GFN1-xTB (tight binding) predicts that tetragonal ordered Sn0.25Ge0.625Si0.125 [I-42m] (+1% biaxial strain in the (001) plane) has an E_strain of 1.336 meV/atom and a direction-averaged in-plane stress σip (positive for tension) of 0.847 GPa.
PW91 predicts that CrSi2-type tantalum digermanide has a volume of 16.6 Å3/atom. As measured, it has a volume of 15.79 Å³/atom (diffraction).
LAK gives KBeSb [P63/mmc] a volume of 28.4 Å3/atom.
GGA-PBE gives zincblende gallium nitride a static εr of 11.0. Experiment gives it a static permittivity of 9.3 (zincblende).
DFT-LDA predicts that hexagonal WPCl [P-6m2] (at 1 GPa) has a DOS within ~0.2 eV of EF of 0.630 states/eV per atom.
GGA-PBEsol predicts that inverse perovskite Ca3PbO has a compression modulus of 57 GPa.
GGA-PBEsol predicts that cubic ruthenium ditelluride has a volume of 21.6 Å3/atom. Measurements on it find a volume of 21.75 Å³/atom (diffraction).
DFT-LDA predicts that tetragonal Gd2CuO4 (gadolinium cuprate) [I4/mmm] (remark: doubtful) has a DOS within ~0.2 eV of EF of 0.120 states/eV per atom and a spin polarisation near the Fermi level of 21.32 %.
MACE-MPA-0 (machine-learned potential) gives tetragonal MgLaScO4 [I4mm] a volume of 12.6 Å3/atom.
PET-OMat-S (machine-learned potential) predicts that CeMgBiSb [P4/nmm] has a lowest zone-centre optic mode frequency (negative when imaginary) of 51.20 cm^-1.
GGA-PBE gives trigonal BiNb2SbS4 [P-3m1] (on the lattice of BiNb2AsS4) a mean nearest-neighbour (NN) spacing of 2.534 Å and an average Sb-site bond length (2 nearest neighbors) of 2.691 Å.
PET-OMat-S (machine-learned potential) gives L12 Fe3Pt (+1% uniaxial strain along [001]) an E_strain of 0.241 meV/atom and a uniaxial stress σ (positive in tension) of 0.591 GPa.
GGA-PBEsol gives orthorhombic BaPbZr2O6 [Pmm2] (remark: without LO-TO splitting) an ω_max(Γ) of 705 cm^-1.
GGA-PBE gives MnAl [Pm-3m] a total magnetic moment per atom of 0.94 μB/atom.
GGA-PBEsol gives tetragonal LiInO2 (lithium indium oxide) [I41/amd] (+1.2% biaxial strain in the (001) plane) (remark: without LO-TO splitting) an ω_max(Γ) of 511 cm^-1.
HSE predicts that InAlSb2 [P3m1] (-1% biaxial strain in the (0001) plane) has a calculated bandgap of 1.04 eV.
GGA-PBE predicts that high quartz (silica) (+1.2% biaxial strain in the (0001) plane) has an out-of-plane strain normal to (0001) of -1.443 %.
GGA-PBEsol predicts that cubic MgPbHfTiO6 [F-43m] has a theoretical density of 7.298 g/cc, a mean nearest-neighbour (NN) spacing of 2.121 Å, an a-axis length of 7.958 Å and an average Pb-site bond length (12 nearest neighbors) of 2.814 Å.
PBE+D3(BJ) gives Sb8Te3Se9 [Pm] a volume of 27.7 Å3/atom.
MACE-MPA-0 (machine-learned potential) gives BaPtO2 [R-3m] (remark: doubtful: it relaxed to a cell whose proportions differ from the given one's by over 8%) a heat of formation of -1.59 eV/atom.
GGA-PBE gives tetragonal ordered BaHf0.5Ti0.5O3 [P4/mmm] (remark: doubtful: it includes the strain energy of another functional's geometry) an energy relative to the ordered Pmm2 structure of 6.808 meV/atom.
PBE+D3 gives Li5PH2 [P4/mmm] (remark: doubtful) a hole effective mass (harmonic mean over directions) of 0.454 m_0.
r²SCAN predicts that CdZnO2 [P-6m2] (on the lattice of MgZnO2) has a mean nearest-neighbour (NN) spacing of 2.004 Å and an average Cd-site bond length (5 nearest neighbors) of 2.058 Å.
rev-vdW-DF2 predicts that rhombohedral Sc2O3 (scandia) [R-3c] has a volume of 11.7 Å3/atom. Experimentally, Sc2O3 (Ia-3) has a volume of 11.96 Å³/atom (diffraction).